Compound; Symmetry; Case; Method; Remark; Result; experimental value
InGaNAs; P3m1; +1% biaxial strain in the (11-20) plane; DFT-PBEsol; -; "density of states within about 0.2 eV of the Fermi energy 0.111 states/eV per atom; E_strain 1.513 meV/atom; mean in-plane stress σ∥ (positive = tensile) 1.550 GPa"; -
wurtzite boron phosphide; -; +0.5% biaxial strain in the (0001) plane; DFT-PBE; -; lowest zone-center optical phonon frequency (negative if imaginary) 214.7 cm-1; -
CoNiSi4; P4/mmm; -1% biaxial strain in the (001) plane; MACE-MPA-0 (machine-learned potential); -; volume per atom 13.1 Å3/atom; -
ordered Cd0.25Zn0.75S0.875Se0.125; Cm; +1.5% biaxial strain in the (010) plane, other dimensions held; Stillinger-Weber (force field); -; "E_strain 5.203 meV/atom; mean in-plane stress σ∥ (positive = tensile) 2.511 GPa"; -
ordered Sc0.75Al0.25N; R-3m; +2% uniaxial strain along [11-20]; DFT-PBEsol; -; "length of lattice vector c 30.12 Å; D_calc 4.266 g/cm³; average nearest-neighbor distance 2.157 Å; shortest bond length from Sc to its first coordination sphere 2.202 Å; maximum first-shell bond length around scandium 2.233 Å; strain averaged over the two transverse directions -0.397 %"; -
BAlAs2; Pmn21; -; DFT (r2SCAN); -; volume per atom 18.0 Å3/atom; -
NiFeSb; F-43m; -; DFT (r2SCAN); not the ground state; volume per atom 16.6 Å3/atom; -
anatase titanium dioxide; I41/amd; +3% biaxial strain in the (100) plane; hybrid DFT (HSE06); -; calculated lowest direct bandgap 3.943 eV; unstrained TiO2 (anatase, I41/amd): smallest direct gap 3.5 eV
NbWTe4; -; free-standing 2D crystal, +3% uniaxial strain in its plane, at right angles to a shortest lattice vector; DFT-PBEsol; -; workfunction 4.99 eV; -
Ge5C3; Pmm2; -; PET-MAD-S 1.6 (machine-learned potential); -; "Voigt–Reuss–Hill shear modulus 94.97 GPa; Young's modulus (Voigt–Reuss–Hill average) 230.2 GPa"; -
Ta; Im-3m; -; DFT-PBEsol; -; bulk modulus B0 212 GPa; bulk modulus 200 GPa (298 K, isothermal)
ordered CoGe0.25Si0.75; R3; +2% biaxial strain in the (10-10) plane; DFT-PBEsol; -; volume per atom 11.2 Å3/atom; -
Ni2InBi; Pmn21; +1.5% biaxial strain in the (010) plane; DFT-PBE; -; volume per atom 18.0 Å3/atom; -
Li5Ta4O8; F-43m; -; PW91; doubtful: the cells may differ in a second way, such as a distortion that only some of them made, so their differences needn't come from the stated change; density of states within about 0.4 eV of the Fermi energy 0.382 states/eV per atom; -
RbFePBr; Cc; +2% uniaxial strain along [001]; DFT-PBE; doubtful; calculated energy gap 0.00 eV; -
AgIn; P-6m2; +1.5% uniaxial strain along [11-20]; PET-MAD-S 1.6 (machine-learned potential); -; volume per atom 20.7 Å3/atom; -
ordered In0.25Ga0.25Al0.5Sb; P1; P1 order with 58% unlike pairs; r²SCAN+D3(BJ); doubtful: it includes the strain energy of another functional's geometry; total energy with respect to the Cm configuration with 46% unlike-atom pairs -0.604 meV/atom; -
boron nitride (BN); P-6m2; -; GFN1-xTB (tight binding); -; "Voigt–Reuss–Hill shear modulus 78.64 GPa; Young's modulus (Voigt–Reuss–Hill average) 195.1 GPa; C11 837.4 GPa; C12 238.8 GPa; C13 0.90 GPa; C33 9.89 GPa"; "BN (cubic, F-43m): shear modulus 409 GPa (isotropic average); BN (hexagonal, P63/mmc): Young's modulus 33.9 GPa (ceramic, 297 K, hot-pressed, 97% BN, perpendicular to molding pressure)"
TaWSe4; P-6m2; +2% uniaxial strain along [11-20]; optB88-vdW; -; calculated energy gap 0.00 eV; -
WSSe; P-6m2; +1.5% biaxial strain in the (0001) plane; PET-OMat-S+D3(BJ) (machine-learned potential); -; "E_strain 6.505 meV/atom; mean in-plane stress σ∥ (positive = tensile) 3.613 GPa"; -
zinc sulfide (ZnS); P3m1; -; Stillinger-Weber (force field); -; volume per atom 19.8 Å3/atom; ZnS (10-layer polytype, P63mc): volume 19.76 Å³/atom (diffraction)
Nb4CrCN4; R3m; -; DFT-PBEsol; -; "density of states within about 0.2 eV of the Fermi energy 0.417 states/eV per atom; near-EF spin polarization -6.08 %; largest local spin magnetic moment μ_spin 2.678 μ_B"; -
YBiCr2O6; R3; +1.2% biaxial strain in the (0001) plane; BLYP; -; net spin moment 0.60 μB per atom; -
Hg3Ga; P63/mmc; -; PET-OMAD-S (machine-learned potential); -; heat of formation 0.02 eV per atom; -
rock-salt YP; Fm-3m; -; DFT (r2SCAN); -; volume per atom 22.9 Å3/atom; volume 22.69 Å³/atom (diffraction)
Gd2Re3Os; P63/mmc; -; PBE+U; -; heat of formation -0.14 eV per atom; -
wurtzite Si0.5Ge0.5; -; -; PET-OMAD-S (machine-learned potential); -; volume per atom 21.2 Å3/atom; -
CuPbF6; P-1; +0.75% shear strain between [001] and [100]; HSEsol; -; largest local spin magnetic moment μ_spin 0.849 μ_B; -
RuNi3Ge4; Pm; +3.6% uniaxial strain along [001]; DFT (r2SCAN); -; calculated energy gap 0.00 eV; -
antiperovskite Ti3InN; -; +1.5% uniaxial strain along [110]; SevenNet-0+D3(BJ) (machine-learned potential); -; volume per atom 14.4 Å3/atom; -
Ti3Ta3Al2C4; P3m1; -; DFT-PBE; -; heat of formation -0.73 eV per atom; -
rock-salt ScS; Fm-3m; -; DFT-PBEsol; -; volume per atom 17.1 Å3/atom; volume 17.23 Å³/atom (diffraction)